Computed values

- ZnMgS2 (Pna21): HSE06 theoretical least direct gap 4.09 eV
- grumiplucite (HgBi2S4): HSE06 theoretical least direct gap 1.70 eV [observed: band gap = 1.41 eV (powder, diffuse reflectance)]